[r2SCAN meta-GGA] barium manganese scandium sulfide BaMnSc2S5 in No. 62: volume per atom = 22.4 Å^3/atom
[HSE06 hybrid DFT] magnesium scandium sulfide MgSc2S4 in No. 227: theoretical electronic band gap = 2.63 eV; vs experiment: band gap = 3.0 eV (powder, 300 K, optical)
[r2SCAN+rVV10] bismuth gallium zirconium oxide BiGaZrO5 in No. 139: formation energy from the elements = -2.35 eV per atom
[r2SCAN+rVV10] VSBr in No. 11, (001)-oriented surface: specific surface energy = 0.14 J/m^2
[r2SCAN+rVV10] CdI2Cl3 in P-1, (-111) surface: specific surface energy = 0.19 J/m^2
[r2SCAN+rVV10] chalcopyrite-type ZnSnP2: mass density = 4.57 g/cm³, energy above the convex hull of competing phases = -32 meV per atom, cohesive energy E_c = 3.33 eV per atom; vs experiment: density = 4.527 g/cm³ (chalcopyrite, X-ray)
[r2SCAN+U+rVV10] manganese iron oxide MnFe2O4 in No. 166: mass density = 4.56 g/cm³, energy above the convex hull of competing phases = 135 meV per atom; vs experiment: MnFe2O4 (spinel, Fd-3m): density = 5 g/cm³ (X-ray density)
[r2SCAN+rVV10] yttrium iridium selenide Y2IrSe5 in No. 12: volume per atom = 21.9 Å^3/atom
[HSE06 hybrid DFT] lead copper oxide PbCuO2 in No. 74: average altermagnetic splitting ⟨ΔE⟩ from HSE06 = 0.046 eV
[r2SCAN meta-GGA] YInW2N6 in R3: formation energy from the elements = -0.67 eV per atom
[r2SCAN meta-GGA] copper gold sulfide CuAuS in No. 63: volume per atom = 18.6 Å^3/atom
[r2SCAN+U] TaWO5 in C2/c: energy gain ΔE of the spin-spiral (SS) state vs. the lowest collinear state = 0.0 meV per magnetic atom, canting angle from collinear alignment of the spin spiral's closest spins that rotate relative to each other = 0.00 degrees, turn angle per unit length of the magnetic spiral = 0 ° per nm
[r2SCAN meta-GGA] samarium nickel carbide Sm5Ni3C in No. 11: mass density = 7.76 g/cm³, DOS at E_F = 0.75 per eV per atom
[r2SCAN+rVV10] chromium ruthenium oxide CrRuO5 in No. 1: magnetization M = 0.00 μ_B/atom
[r2SCAN meta-GGA] strontium oxide Sr5O3 in No. 139: formation energy from the elements = -2.09 eV per atom
[r2SCAN+rVV10] holmium gallium bromide HoGaBr6 in No. 2: volume per atom = 32.1 Å^3/atom
[r2SCAN+U] titanium vanadium oxide TiV3O8 in No. 1: formation energy from the elements = -2.65 eV per atom
[r2SCAN+rVV10] rubidium hafnium tungsten oxide Rb2HfW3O12 in No. 166: mass density = 6.52 g/cm³, energy above the convex hull of competing phases = 21 meV per atom, cohesive energy E_c = 6.38 eV per atom
[r2SCAN+U] indium molybdenum oxide In3MoO6 in No. 73: formation energy from the elements = -1.90 eV per atom
[r2SCAN meta-GGA] InTi4N5 in R-3m: volume per atom = 10.1 Å^3/atom
[derived from DFT (r2SCAN)] K3AsTeS3 in No. 62, start: r²SCAN: r²SCAN bandgap before the G₀W₀ correction = 2.06 eV
[r2SCAN meta-GGA] CoAgSnGe2 in P1: mass density = 7.09 g/cm³, energy above the convex hull of competing phases = 91 meV per atom, cohesive energy E_c = 3.67 eV per atom, DOS at E_F = 0.16 per eV per atom
[r2SCAN+rVV10] NiAgZnBi2 intermetallic in No. 1: volume per atom = 21.9 Å^3/atom
[r2SCAN+rVV10] calcium vanadium oxide CaV2O6 in No. 12: formation energy from the elements = -2.86 eV per atom; vs experiment: formation enthalpy = -2335.5 kJ/mol (298 K)
[r2SCAN meta-GGA] orthorhombic MnFeP in Pnma: volume per atom = 11.6 Å^3/atom
[r2SCAN meta-GGA] ε-FeSi, (111)-oriented surface: specific surface energy = 2.25 J/m^2
[r2SCAN meta-GGA] CsCl-type LaIn in Pm-3m: modulus of rigidity (G) = 22 GPa, Young's modulus E = 58 GPa
[r2SCAN meta-GGA] gallium oxide Ga2O in No. 2: mass density = 5.21 g/cm³, energy above the convex hull of competing phases = 70 meV per atom, cohesive energy E_c = 3.95 eV per atom, DOS at E_F = 0.07 per eV per atom; vs experiment: Ga2O (phase not stated): density = 4.77 g/cm³
[r2SCAN meta-GGA] CoFe2GeTe2 in R3m: incompressibility = 38 GPa
[r2SCAN meta-GGA] V4Rh intermetallic in No. 12, (310)-oriented surface: specific surface energy = 2.85 J/m^2
[r2SCAN meta-GGA] titanium iron cobalt silicide Ti2FeCoSi in No. 1 (remark: the magnetic order is undecided): largest atomic magnetic moment = 2.32 Bohr magnetons, magnetic polarization J = 0.37 T, magnitude of the spin polarization at the Fermi level = 14 %, energetic preference for ferromagnetism over the lowest-lying alternative ordering = 3 meV per magnetic atom
[r2SCAN+U+rVV10] CuSiO3 in P-1: formation energy from the elements = -2.14 eV per atom